Computed values

compound  space group  system  method  remark  result  experimental value
As2Se3  C2/m  -  r2SCAN+rVV10  -  volume 24.1 Å³ per atom  volume = 23.13 Å³/atom (diffraction)
AgBrHgI  P3m1  at 6 gigapascals  revTPSS  doubtful  density of states within about 0.4 eV of the Fermi energy 0.522 states/eV per atom  -
InAl2Sb3  P1  +3% uniaxial strain along [001]  r2SCAN+D3(BJ)-ATM  -  volume 31.3 Å³ per atom  -
Hf2N2O  P2  -  HSE06@PBE  -  calculated energy gap 3.32 eV  -
CsNbO₃  P4mm  -  MACE-MPA-0 (machine-learned potential)  -  min. optical phonon freq. at Γ (imag. as negative) 74.65 cm-1  -
O₄TaY  P-4m2  -  PBE0@PBE  -  calculated energy gap 5.05 eV  O4TaY (phase not stated): optical gap = 5.0 eV (luminescence excitation spectrum)
AuLiTe  Fddd  ε_[010] = +3%, uniaxial  DFT-PBE  -  a-axis length 10.14 Å; unit-cell parameter b 11.11 Å; lattice parameter c 11.53 Å; mass per unit volume 6.782 g/cm3; nearest-neighbor distance averaged over all atoms 2.714 Å; minimum distance from Te to its nearest neighbors 2.605 Å  -
CsCl-type OsSi  -  applied [110]–[001] shear of +3%  optB88-vdW  -  E_strained − E_unstrained 2.934 meV per atom; shear stress τ 2.497 GPa  -